Calculated properties

ZnGa₂GeN₄ [No. 31], against: GaN by DD-RSH-CAM -> computed fundamental gap at the DD-RSH-CAM level 3.75 eV; vs expt.: ZnGa2GeN4 (alloy, P63mc): band gap 3.02 eV